Computed values

r2SCAN+rVV10, from the Fermi surface run on Ca3Sc2S5 [R-3m] finished: ⟨ωp⟩ = 3.47 eV
r2SCANh run on rock-salt CaTe [Fm-3m] finished: net magnetization = 0.00 μB per atom
DFT-r2SCAN run on WOI4 [I4/m], (530) surface finished: surface energy σ = 0.06 J m⁻²
r2SCAN+U run on MnNbO4 [P-1] finished: site magnetic moment (max.) = 3.33 μ_B, Js = 0.00 T, energy by which FM order is favored over the best competing order = -17 meV per magnetic atom
r2SCAN+rVV10 run on Ru2VIn [Fm-3m] finished: bulk elastic modulus = 239 GPa
DFT-r2SCAN run on CoO2 [Pnma] finished: mean linear thermal expansion coefficient at 300 K within the full quasi-harmonic approximation (r2SCAN) = 6.0 10⁻⁶/K, absolute ratio of negative- to positive-Grüneisen mode contributions to thermal expansion at 300 K, calculated with r²SCAN = 0.00 %, thermal expansion mismatch Δα (r2SCAN mean αL over 300–1000 K vs. 11 × 10⁻⁶/K) = 2.9 10⁻⁶/K
DFT-r2SCAN run on karrooite (MgTi2O5) [Cmcm], temperature: 300, carriers: holes, doping: 19 finished: effective energy of the polar optical phonons = 83 meV, longitudinal modulus used as AMSET input = 284 GPa
HSE06+D3 run on TiCl2 [P31m], no spin finished: formation enthalpy = -1.71 eV atom⁻¹ [expt.: TiCl2 (P-3m1): formation enthalpy = -515.5 kJ/mol (assessment of solution and chlorination calorimetry)]
DFT-r2SCAN run on CrRh3 [P63/mmc], (20-21) surface finished: surface energy σ = 2.41 J m⁻²
DFT-PBEsol run on AcMgCdAl2 [P42/mmc] finished: formation enthalpy = -0.30 eV atom⁻¹
r2SCAN+rVV10 run on Tl2SiTe3 [P-1] finished: formation enthalpy = -0.23 eV atom⁻¹
r2SCAN+rVV10, with independent particles run on Ag3Ru5Te10 [P21/c], gap: HSE06, wavelength: 365, period: 100, width: 30, height: 150 finished: film n at 365 nm = 3.55, imaginary part of the film's refractive index at 365 nm = 2.63
r2SCANh run on ZnWNF5 [P4] finished: calculated band gap = 3.36 eV
DFT-r2SCAN run on Cr3Si4 [I4/mmm] finished: modulus of rigidity = 168 GPa, Young modulus = 402 GPa
DFT-r2SCAN run on LaPrNiN2 [Pnma] finished: formation enthalpy = -1.23 eV atom⁻¹
PBE0 run on LuZnF5 [C2/c] finished: static dielectric constant ε0 = 8.4
DFT-HSE06 run on CeHfSbO6 [P-31c] finished: calculated smallest valence-to-conduction band separation at the same k-point = 3.41 eV, calculated energy gap including spin-orbit interaction = 3.37 eV, crystal density = 6.98 g/cm3, E_hull (compound itself excluded from the hull) = 24 meV/atom
r2SCAN+rVV10 with independent particles and HSE06's gap run on MgNb2O4 [Pmma] finished: polarization anisotropy of the absorption onset = 0.51 eV, high-frequency dielectric constant ε∞ in the independent-particle approximation = 7.85, maximum theoretical power conversion efficiency (PCE) of a solar absorber layer 500 nm thick = 17.9 %, linear absorption coefficient at a wavelength of 589 nm = 0.00 per μm
r2SCAN+rVV10 run on CsMnP [P4/nmm] finished: formation enthalpy = -0.68 eV atom⁻¹
DFT-HSE06 run on BeTa2SiO8 [I-4m2] finished: calculated smallest valence-to-conduction band separation at the same k-point = 4.90 eV, calculated energy gap including spin-orbit interaction = 4.74 eV, crystal density = 7.46 g/cm3, E_hull (compound itself excluded from the hull) = 70 meV/atom
anisotropic Eliashberg theory in r2SCAN run on DyS [Fm-3m] finished: anisotropic Eliashberg Tc (r2SCAN) = 3.8 K
r2SCAN+rVV10 with the gap of HSE06, with independent particles run on BiMnSbO6 [P312] finished: imaginary part of the film's refractive index at 193 nm = 1.32, film n at 193 nm = 2.40
r2SCAN, of the electrons alone, at long wavelengths run on Cs2HfWB2O9 [C2221] finished: refractive index anisotropy (Δn) = 0.021, refractive index = 1.641
r2SCAN+rVV10 run on La3SnO2 [I4/mmm] finished: average volume per atom = 23.5 A^3/atom